crystal, space group, case, experiment, theory, remark, result
VFe2, I4/mmm, -, -, DFT-PBEsol, doubtful, DOS within ~0.2 eV of EF 0.650 states/eV per atom; mean carrier speed at the Fermi energy 3.643 10⁵ m/s; spin polarisation near the Fermi level 4.23 %; highest spin magnetic moment among all atomic sites 2.013 Bohr magnetons
monoclinic C6FI2N3O6, "C2, monoclinic", [001] axis strained uniaxially by -1%, -, r2SCAN+D3(BJ), -, elastic strain energy 0.049 meV per atom; uniaxial normal stress (compression negative) -0.102 GPa
hexagonal LuAgO2, "P63/mmc, hexagonal", sheared by +1.12% between the [0001] and [1-100] axes, -, DFT-HSE06, -, avg. NN distance rNN 2.110 Å; minimum first-shell coordination distance d_min of Lu 2.243 Å; longest Lu bond length in the first coordination shell 2.243 Å
monoclinic Cd2HgBeTe4, "Cm, monoclinic", -, -, GLLB-SC, -, directional harmonic mean hole mass ⟨1/mh*⟩⁻¹ 0.201 m0
monoclinic TaNb2Mo2W6, "Cm, monoclinic", "biaxial ε∥ = -3%, (100) plane", -, SevenNet-0 (machine-learned potential), -, V/N 16.4 Å3/atom
cubic Kr, "Fm-3m, cubic", -, "Kr (solid, Fm-3m): band gap 11.61 eV", r2SCAN+D4, -, calculated smallest direct gap 8.077 eV
rhombohedral Y3Sc3Al2N8, "R3m, rhombohedral", "+1.5% strain along [1-100], no Poisson relaxation", -, DFT-r2SCAN, -, calculated bandgap energy 0.52 eV
trigonal WTiSiC3, "P3m1, trigonal", -, -, DFT-r2SCAN, -, V/N 12.1 Å3/atom
orthorhombic BiCN2F, "Cmcm, orthorhombic", -, -, SevenNet-0 (machine-learned potential), -, heat of formation -0.52 eV/atom
rhombohedral CuCN, "R3m, rhombohedral", -, -, r2SCAN+rVV10, -, V/N 14.8 Å3/atom
Sr2SnO4, P42/ncm, +3.6% biaxial strain in the (001) plane, -, MS2, -, electron effective mass m* 0.40 m0
tetragonal Co2ZnGa, "I4/mmm, tetragonal", -, -, DFT-r2SCAN, -, DOS within ~0.4 eV of EF 0.495 states/eV per atom; highest spin magnetic moment among all atomic sites 1.573 Bohr magnetons
monoclinic Nb2MoSiGe5, "C2, monoclinic", -, -, DFT-r2SCAN, -, bulk elastic modulus 166 GPa
tetragonal Ti2Rh2In, "P4/mbm, tetragonal", constrained to the Ti2Co2In lattice, -, DFT-PBEsol, -, DOS within ~0.2 eV of EF 0.618 states/eV per atom
trigonal TlGeSbBr6, "P312, trigonal", -, -, DFT-HSE06, -, a-axis length 7.230 Å; lattice constant c 7.421 Å; crystallographic density Dx 4.340 g/cm³; avg. NN distance rNN 2.874 Å
tetragonal CuAl8, "I4/mmm, tetragonal", -, -, DFT-HSE06, -, V/N 15.7 Å3/atom
tetragonal V2N, "P42/mnm, tetragonal", -, V2N (P-31m): formation enthalpy -264.5 kJ/mol (298 K), WC, -, heat of formation -1.17 eV/atom
monoclinic RbCdInI4Br2, "C2, monoclinic", "biaxial ε∥ = +1.5%, (001) plane", -, DD-RSH-CAM, -, calculated smallest direct gap 4.104 eV
rhombohedral CoCu4Al2, "R-3m, rhombohedral", -, -, DFT-HSE06, -, net magnetization 0.26 μB/atom
trigonal In3AlP3As, "P3m1, trigonal", "biaxial ε∥ = -0.75%, (0001) plane", -, DFT-HSE06, -, electron effective mass m* 0.11 m0
cubic ScTiMn4, "F-43m, cubic", ↑↑↓↓ spin order, -, DFT (LDA), doubtful: it includes the strain energy of another functional's geometry, E − E(FM start) -2.051 meV per Mn atom
tetragonal Pt4CoCuAl6, "I4/mmm, tetragonal", "biaxial ε∥ = -0.5%, (001) plane", -, TASK, -, DOS within ~0.4 eV of EF 0.305 states/eV per atom
orthorhombic MnS, "Cmc21, orthorhombic", -, -, DFT-PBEsol, -, net magnetization 0.00 μB/atom
rhombohedral InGa4As3Bi2, "R3m, rhombohedral", -, -, PET-OMat-S (machine-learned potential), -, heat of formation -0.11 eV/atom
tetragonal Mo5Si3, -, "+1.5% strain along [110], no Poisson relaxation", -, DFT-PBEsol, -, DOS within ~0.4 eV of EF 0.662 states/eV per atom; elastic strain energy 4.250 meV per atom; uniaxial normal stress (compression negative) 6.568 GPa
orthorhombic CdZn2STe2, "C222, orthorhombic", "biaxial ε∥ = +2%, (001) plane", -, DFT-HSE06, -, longest Zn bond length in the first coordination shell 2.695 Å; out-of-plane strain normal to (001) -1.697 %
trigonal Sn3Se2Te, "P-3m1, trigonal", constrained to the Ge3Se2Te lattice, -, rev-vdW-DF2, -, bulk elastic modulus 91 GPa
monoclinic Sn3Hg3S2Te4, "Pm, monoclinic", -, -, MACE-MPA-0 (machine-learned potential), -, heat of formation -0.20 eV/atom
hexagonal Ti4PbC3, "P63/mmc, hexagonal", -, -, PET-OMAD-S (machine-learned potential), -, V/N 12.5 Å3/atom
Cu3SbSe4, I-42m, -0.75% biaxial strain in the (110) plane, unstrained Cu3SbSe4 (I-42m): volume 22.59 Å³/atom (diffraction), DFT-PBEsol, -, V/N 22.0 Å3/atom
triclinic C6H8O4, "P1, triclinic", "biaxial ε∥ = +1.2%, (010) plane", -, DFT (LDA), -, calculated bandgap energy 3.08 eV
TiZr6Bi, P-3, -, -, DFT-PBEsol, -, DOS within ~0.4 eV of EF 1.366 states/eV per atom; energy per atom referenced to the Pm-3 atomic arrangement -11.40 meV per atom